Simulation summary

Within DFT (PBEsol), TlNiAlF6 in P312, No. 149 (biaxially strained by +3.6% in the (0001) plane) is found to have a largest spin moment on one atom of 1.656 μB, an energy relative to the unstrained cell of 12.74 meV/atom and a mean in-plane stress, positive in tension of 3.747 GPa.
Within HSE06 hybrid DFT, FeAlSe3 in Cmc21, No. 36 is found to have a largest spin moment on one atom of 1.346 μB.
Mn3IrRhSe8 in Cm, No. 8 (P = 4 GPa) was studied in HSE12s (remark: not the ground state), where its largest spin moment on one atom equals 4.299 μB.
Within r2SCANh, GdCuO2 in P63/mmc, No. 194 is found to have a largest spin moment on one atom of 6.771 μB.
NiMn2TiO6 in R3, No. 146 was studied in r2SCAN-L, where its largest spin moment on one atom equals 4.002 μB.
As measured, Sr3Fe3Si2NbO14 (P321) has an ordered moment of 3.87 μB (for Fe, 1.8 K, neutron powder diffraction). Within PBEsol+SOC, Fe-langasite Sr3Fe3Si2NbO14 (spin-parallel state) (remark: doubtful: differences from other cells or methods may come from unequal k-meshes, smearings or other settings) is found to have a largest spin moment on one atom of 3.913 μB.
Within DFT (PBEsol), CuZnP2O7 in C2, No. 5 is found to have a largest spin moment on one atom of 0.643 μB.
Within r2SCAN meta-GGA, stannite-type CuMn2InSe4 in I-42m (-0.5% uniaxial strain along [110]) is found to have a largest spin moment on one atom of 4.352 μB, an energy relative to the unstrained cell of 0.103 meV/atom and a uniaxial stress, positive in tension of -0.263 GPa.